Calculated properties

Hf2SnSe4Te2 (P3m1, #156) by rev-vdW-DF2 (remark: without LO-TO splitting) → top optical phonon 216 cm⁻¹
InSb (P42/mnm) by PBEsol (remark: without LO-TO splitting) → top optical phonon 188 cm⁻¹ [expt.: InSb (zincblende, F-43m): highest zone-centre phonon 179.6 cm⁻¹ (300 K, polarized micro-Raman)]
Al7P5As2 (R3m, #160) by PET-OMat-S (machine-learned potential) (remark: without LO-TO splitting) → top optical phonon 461 cm⁻¹
Na2O (sodium monoxide) (P4_2/mnm, #136) by PBEsol (remark: without LO-TO splitting) → top optical phonon 348 cm⁻¹
delafossite YCuO2 (R-3m) by PBEsol (remark: without LO-TO splitting) → top optical phonon 674 cm⁻¹
WCu2Ni (P4/mmm) by HSE06 (remark: without LO-TO splitting) → top optical phonon 234 cm⁻¹
Mg3BN3 (magnesium boronitride) (P4/mmm, #123), under 10 GPa by LDA (remark: without LO-TO splitting) → top optical phonon 1819 cm⁻¹
ordered MoSi0.5Ge0.5 (Amm2, #38) by PET-OMAD-S (machine-learned potential) (remark: without LO-TO splitting) → top optical phonon 398 cm⁻¹